Q: What does DFT-r2SCAN give for InS (Pnnm)?
A: The lattice parameter along the a axis is 4.715 Å, the cell parameter along the b axis is 10.65 Å, the unit-cell edge length c is 3.962 Å, the theoretical density is 4.904 g/cc, the avg. NN distance rNN is 2.525 Å and the d_min(S–first shell) is 2.525 Å.
Experiment gives InS (Pnnm) a = 4.451, b = 10.65, c = 3.946 Å (orthorhombic, single crystal, 275 K, single-crystal X-ray diffraction, on the paper's own axes) and a density of 5.18 g/cm³.

Q: What does PET-OMAD-S (machine-learned potential) give for ReB2-type RuB2 (P63/mmc) (+1% uniaxial strain along [0001])?
A: The min. optical phonon freq. at Γ (imag. as negative) is 181.7 1/cm.

Q: What does SevenNet-0 (machine-learned potential) give for Ge3Se4O2 (P1, No. 1)?
A: The volume per atom is 24.7 Å3/atom.

Task: estimate the DFT-PBEsol result for Rh3Ca2P (R-3m, No. 166).
Answer: min. optical phonon freq. at Γ (imag. as negative) 93.24 1/cm, ρph(300 K) in the ab plane 39.22 uOhm cm, e-ph resistivity at 300 K (I ∥ c) 28.73 uOhm cm, total EPC strength λ 0.518 and electronic mean free path at T = 300 K 5.234 nm

Q: What does DFT-r2SCAN give for HfPtCu2 (P4/mmm)?
A: The DOS near EF (about ±0.2 eV) is 0.857 states/eV per atom.

Task: estimate the rev-vdW-DF2 result for Ni3Sc2Y (P4/mmm, No. 123).
Answer: volume per atom 16.6 Å3/atom

Q: What does PET-OMat-S (machine-learned potential) give for Cs2AuAlH6 (Cm)?
A: The volume per atom is 22.4 Å3/atom.

Task: estimate the r²SCAN+D3(BJ)-ATM result for Sr3CaO4 (Cmmm).
Answer: volume per atom 16.2 Å3/atom

Q: What does DFT-PBEsol give for Mg2Si2PSb3 (C2, No. 5)?
A: The direction-averaged hole mass mh (harmonic mean) is 0.199 m_0, the G_Hill is 21.31 GPa, the isotropic Young's modulus in the Voigt–Reuss–Hill (VRH) scheme is 56.25 GPa, the Voigt-Reuss-Hill Poisson ratio ν_VRH is 0.320 and the polycrystalline P-wave velocity is 4.586 km/s.

Q: What does PET-OMat-S (machine-learned potential) give for Tl2MgSiSe4 (I-42m, No. 121)?
A: The volume per atom is 27.8 Å3/atom.

Task: estimate the DFT-r2SCAN result for TaSr2NO3 (Cmcm, No. 63).
Answer: volume per atom 14.8 Å3/atom

Task: estimate the DFT-HSE06 result for HfTaNi4Si4 (Cmmm).
Answer: volume per atom 13.0 Å3/atom